{"formula": "K3CeCl6", "sg": "R-3", "xc": "r2SCAN+U", "volume [Å³ per atom]": 35.6}
{"formula": "α-Bi₂Mg₃", "sg": "P3̄m1", "xc": "r2SCAN+rVV10", "volume [Å³ per atom]": 27.6}
{"formula": "Pd-Pt-Au compound Pd₃Pt₂Au₃", "sg": "Immm", "xc": "r²SCAN", "volume [Å³ per atom]": 15.9}
{"formula": "barium copper ruthenium oxide Ba₂Cu₂RuO₆", "sg": "Cm", "xc": "r2SCAN+U", "volume [Å³ per atom]": 14.2}
{"formula": "Cs3EuF6", "sg": "R-3m", "xc": "r²SCAN", "volume [Å³ per atom]": 26.1}
{"formula": "RhPdGeO₆", "sg": "P4₂nm", "xc": "r²SCAN", "volume [Å³ per atom]": 10.1}
{"formula": "Hf2Cu3Ga4", "sg": "Cmce", "xc": "r²SCAN", "volume [Å³ per atom]": 15.1}
{"formula": "Cd₂Na₄Si₃O₁₀", "sg": "C2/c", "experiment": "volume = 13.24 Å³/atom (diffraction)", "xc": "r²SCAN", "volume [Å³ per atom]": 13.2}